First-principles data

rVV10 predicts that 211 MAX phase vanadium aluminum carbide has a theoretical Eg of 0.00 eV. When V2AlC (P63/mmc) is measured, the band gap is 0 eV (MAX phase, a metal, no gap).
HSE06 predicts that Ca2OsO6 (space group P-3, trigonal) has a theoretical Eg of 1.96 eV.
LDA predicts that Ba3Pd3Zn3Ga2Si (space group Cm) has a theoretical Eg of 0.00 eV.
HSE06 gives Nb2Mo4IrPt (space group Pmmm, orthorhombic) a theoretical Eg of 0.00 eV.
r²SCAN+D3(BJ)-ATM+SOC predicts that SrPd7 (space group Fm-3m, cubic) (fixed CaPd7 cell) has a theoretical Eg of 0.00 eV.
HSE06 predicts that Nb6V4CrFe (space group C2/m, monoclinic) has a theoretical Eg of 0.00 eV.
HSE12+SOC predicts that CaCuGa2Si (space group Imm2, orthorhombic) has a theoretical Eg of 0.00 eV.
DD-RSH-CAM predicts that ordered LuCl1.5I1.5 (space group P-6, hexagonal) has a theoretical Eg of 4.02 eV.
LAK predicts that Mg4BiAsN6 (space group Cm, monoclinic) (fixed Mg4BiSbN6 cell) has a theoretical Eg of 1.63 eV.
PBE0 gives LiSb3O4Cl2 (space group Amm2, orthorhombic) ((100) plane strained biaxially by +2%) a theoretical Eg of 3.62 eV.
HISS predicts that Heusler FeCo2Ge (space group Fm-3m) (+1.6% uniaxial strain along [111]) has a theoretical Eg of 0.00 eV.
HSE12 gives InAl3BP5 (space group R3m) a theoretical Eg of 1.31 eV.
DD-RSH-CAM gives MgZn2O3 (space group I4/mmm, tetragonal) ((001) plane strained biaxially by +1.5%) a theoretical Eg of 4.59 eV. As measured, MgZn2O3 (alloy, P63mc) has a band gap of 3.99 eV (film, optical transmission).
BEEF-vdW gives ordered In0.75Al0.25P (space group Pm, monoclinic) a theoretical Eg of 1.01 eV. As measured, In0.75Al0.25P (alloy, P63mc) has a band gap of 2.05 eV (nanostructure, 300 K, cathodoluminescence).
HSE06 predicts that Mn2PtGe (space group P4/mmm, tetragonal) (uniaxial strain ∥ [100]: -3.6%, transverse dimensions constant) has a theoretical Eg of 0.00 eV.
r2SCAN gives Ta6AgPd3 (space group Amm2, orthorhombic) a theoretical Eg of 0.00 eV.